Simulation summary

LDA run on PbRuO3 (P21/m, #11) (remark: doubtful: it includes the strain energy of another functional's geometry) finished: energy of formation = -1.3 eV per atom
MACE-MPA-0 (machine-learned potential) run on LiO (Pnma) finished: energy of formation = -1.5 eV per atom [observed: Li2O2 (hexagonal, P63/mmc): formation enthalpy = -632.62 kJ/mol, or -1.6392 eV/atom (298 K)]
PET-OMat-S (machine-learned potential) run on YZn2Sn2 (Cmcm, #63) finished: energy of formation = -0.4 eV per atom
MS-B86bl run on Ba2La2Si3Ge (Cm) (remark: doubtful: it includes the strain energy of another functional's geometry) finished: energy of formation = -0.6 eV per atom
PBEsol run on CsK3Te2Cl8I4 (P-4m2) finished: energy of formation = -1.2 eV per atom
PBEsol run on pseudobrookite-type Sc2TiO5 finished: energy of formation = -3.5 eV per atom
r2SCAN run on ZnCdS2 (Pm, #6) finished: energy of formation = -0.9 eV per atom
r2SCAN run on Hf2Ta2Se2Te5S (Cm, #8) (remark: doubtful: it includes the strain energy of another functional's geometry) finished: energy of formation = -0.9 eV per atom
PBEsol run on Co6Pd (I4/mmm, #139) finished: energy of formation = 0.1 eV per atom
SevenNet-l3i5 (machine-learned potential) run on Cr3Mn4 (I4/mmm, #139) finished: energy of formation = -0.1 eV per atom
HSE06 run on LaPdBi2 (P4/nmm) (remark: doubtful: it includes the strain energy of another functional's geometry) finished: energy of formation = -0.9 eV per atom
r²SCAN-L run on Ba2SrCaS4 (P2/m) (remark: doubtful: it includes the strain energy of another functional's geometry) finished: energy of formation = -2.3 eV per atom
r2SCAN run on Ag4Zn4InGa3 (P3m1, #156) finished: energy of formation = 0.1 eV per atom
MACE-MPA-0 (machine-learned potential) run on Ca3MgB16 (Pm) finished: energy of formation = -0.2 eV per atom
AM05 run on LaAuZn2In (I-4m2, #119) (remark: doubtful: it includes the strain energy of another functional's geometry) finished: energy of formation = -0.4 eV per atom
SCAN+rVV10 run on Ta2Te3 (P21/m, #11) (remark: doubtful: it includes the strain energy of another functional's geometry) finished: energy of formation = -0.3 eV per atom
PBEsol run on Th3NpO4Se4 (I4mm, #107) finished: energy of formation = -2.7 eV per atom
PBEsol run on CdHg5S3Se3 (Cm, #8) finished: energy of formation = -0.2 eV per atom
MACE-MPA-0 (machine-learned potential) run on Ni3Ag3Sn2 (R-3m) finished: energy of formation = 0.0 eV per atom
r²SCAN+D3(BJ)-ATM run on YAlN2 (Pna21, #33) finished: energy of formation = -1.7 eV per atom
SevenNet-l3i5 (machine-learned potential) run on YRuSn3 (I4mm, #107) (remark: doubtful: it relaxed to a cell whose proportions differ from the given one's by over 8%) finished: energy of formation = -0.3 eV per atom
HSE06 run on HfCoAl (P-62m) (remark: doubtful: it includes the strain energy of another functional's geometry) finished: energy of formation = -0.4 eV per atom
GAM run on Zr2Ga (P63/mmc) (remark: doubtful: it includes the strain energy of another functional's geometry) finished: energy of formation = -0.5 eV per atom [observed: Zr2Ga (I4/mcm): formation enthalpy = -160 kJ/mol (give or take 0.022, by direct synthesis calorimetry)]
HSE06 run on Cd4Al3GaAs4S4 (R3m, #160) finished: energy of formation = -0.7 eV per atom
PBEsol run on Ti6VFe2Pt3N3 (C2/m) (remark: doubtful: it relaxed to a cell whose proportions differ from the given one's by over 8%) finished: energy of formation = -1.1 eV per atom
PET-OMat-S (machine-learned potential) run on Ta2ReS5Se (Cm, #8) (remark: doubtful: it includes the strain energy of another functional's geometry) finished: energy of formation = -0.9 eV per atom
HSE06 run on Sn3Ge4Se2Te5 (Cm) finished: energy of formation = -0.2 eV per atom
SOGGA run on RbKCdO2 (I4mm, #107) (remark: doubtful: it includes the strain energy of another functional's geometry) finished: energy of formation = -1.0 eV per atom
WC run on In6Ga2Bi (C2/m, #12) (remark: doubtful: it includes the strain energy of another functional's geometry) finished: energy of formation = 0.0 eV per atom
r2SCAN run on MgHg4Se5 (I-4m2, #119) finished: energy of formation = -0.5 eV per atom
MACE-MPA-0 (machine-learned potential) run on RhAsS (P213, #198) finished: energy of formation = -0.6 eV per atom
r2SCAN run on In4GaP5 (I-4m2, #119) finished: energy of formation = -0.4 eV per atom